Calculated properties

r2SCAN+rVV10 run on LiNaSe (Pnma, no. 62) finished: net magnetic moment = 0.00 μB/atom
hybrid DFT (HSE06) run on ScTaO4 (scandium orthotantalate) (P2_1/c, no. 14) finished: formation energy = -3.32 eV/atom
DFT (r2SCAN) run on GeHfIr (Pnma, no. 62) finished: volume = 16.4 Å³/atom
r2SCAN+rVV10 run on (01-1) As7MoS8Si8 surface (P1, no. 1) (remark: perhaps lowered by a distortion) finished: surface energy = 0.37 J/m2
DFT (r2SCAN) run on Rh7Ir3 (C2/m) finished: density = 15.55 g/cm³, energy above competing phases = 9 meV/atom, cohesive energy = 5.96 eV/atom, states at Fermi level = 1.13 per eV per atom
DFT (r2SCAN) run on RbUO3 (Pm-3m) finished: net magnetic moment = 0.00 μB/atom
DFT (r2SCAN) run on AsHgInSe (R3m, no. 160) finished: density = 6.72 g/cm³, energy above competing phases = 11 meV/atom, cohesive energy = 2.41 eV/atom
r2SCAN+rVV10 run on HgN4Ti6 (Cmcm, no. 63) finished: net magnetic moment = 0.00 μB/atom
hybrid DFT (HSE06) run on wurtzite-derived β-copper(I) gallium oxide finished: computed least direct gap = 1.74 eV, computed band gap with spin-orbit coupling = 1.53 eV; vs experimental value: band gap = 1.47 eV (powder, diffuse reflectance absorption edge)
DFT (r2SCAN) run on PaPt8 (I4/mmm, no. 139) finished: density = 20.08 g/cm³, energy above competing phases = -16 meV/atom, cohesive energy = 6.31 eV/atom, states at Fermi level = 0.77 per eV per atom
r2SCAN+rVV10 run on (100) Ba3P4 surface (Fdd2, no. 43) finished: ionization energy = 2.73 eV
DFT (r2SCAN) run on (010) SeSi2 surface (Cmcm, no. 63) finished: ionization energy = 4.86 eV
r2SCAN+U run on KSrMnO4 (P212121) (remark: the magnetic order is undecided) finished: largest atomic moment = 1.53 μB, magnetisation = 0.22 T, lead of parallel spins over the best other order = 0.0 meV per magnetic atom
r2SCAN+U run on InO2V (C2/m, no. 12) finished: formation energy = -1.93 eV/atom
r2SCAN+rVV10 run on ZnGa2S4 (P-42m) finished: volume = 20.4 Å³/atom
DFT (r2SCAN) run on (100) S2Sc5 surface (C2/c, no. 15) finished: adsorption energy of whole H2 in r2SCAN = -0.14 eV
DFT (r2SCAN) run on (10-11) Cu2SnZr surface (P6_3/mmc, no. 194) finished: surface energy = 1.55 J/m2
DFT (PBEsol) run on C4HfTi5 (C2/m, no. 12) finished: computed band gap = 0.00 eV
hybrid DFT (HSE06) run on SiSe2 (silicon(IV) selenide) (P2_1/c, no. 14) finished: computed least direct gap = 3.25 eV
the study of a defect (r2SCAN+rVV10, against HSE06's band edges) run on W(N3)6 (P-3), interstitial Na finished: defect's formation energy in mid-gap, under the growth that favours it = -2.48 eV, interstitial's formation energy in mid-gap, from its element = -3.44 eV
DFT (r2SCAN) run on Sc35GaSb18P18 (P3m1), no spin finished: formation energy = -1.33 eV/atom
G0W0@r2SCAN (with r2SCAN's spin-orbit coupling added) run on NbO4Sn (Cm, no. 8) finished: computed least direct gap by G0W0 with spin-orbit coupling = 2.77 eV, computed excess of the least direct gap over the band gap by G0W0 with spin-orbit coupling = 0.38 eV
r2SCAN+rVV10 run on Cu2GeSTe2 (Cc, no. 9) finished: formation energy = -0.15 eV/atom
r2SCAN+rVV10 run on Cd2Si2AsP3 (C2) finished: net magnetic moment = 0.00 μB/atom
r2SCAN+rVV10 run on (102) Bi2InSr surface (P4/nmm, no. 129) finished: surface energy = 0.42 J/m2
DFT (r2SCAN) run on Co4GaTi3 (P4/mmm, no. 123) finished: formation energy = -0.44 eV/atom
hybrid DFT (HSE06) run on příbramite (copper antimony diselenide) (Pnma, no. 62) finished: computed least direct gap = 1.24 eV, computed band gap with spin-orbit coupling = 1.14 eV; vs experimental value: band gap = 1.09 eV
r2SCAN+rVV10 run on Ga8S3Te12 (C2/c, no. 15) finished: computed band gap = 0.93 eV
the study of doping limits (r2SCAN, against HSE06's band edges) run on Y2Ge2O7 (P41212) finished: p-type doping limit above the valence-band top = 1.93 eV, n-type doping limit below the conduction-band bottom = 0.97 eV
DFT (r2SCAN) run on (010) O7Si2Sn2 surface (P-1, no. 2) finished: semilocal electron affinity = 3.15 eV, semilocal ionisation energy = 6.41 eV
DFT (r2SCAN) run on (111) AgHg8O16Zn7 surface (P-1, no. 2) finished: surface energy = 0.39 J/m2
r2SCAN, against HSE06's band edges run on InS (indium(II) sulfide) (Pnnm, no. 58), cadmium-for-indium substitution (CdIn) finished: defect's donor level, below the conduction-band bottom = 1.88 eV, defect's deepest level, from the nearer band edge = 0.50 eV, defect's acceptor level, above the valence-band top = 0.50 eV, defect's classical barrier to capture = 0.81 eV, peak energy of the acceptor's emission = 1.23 eV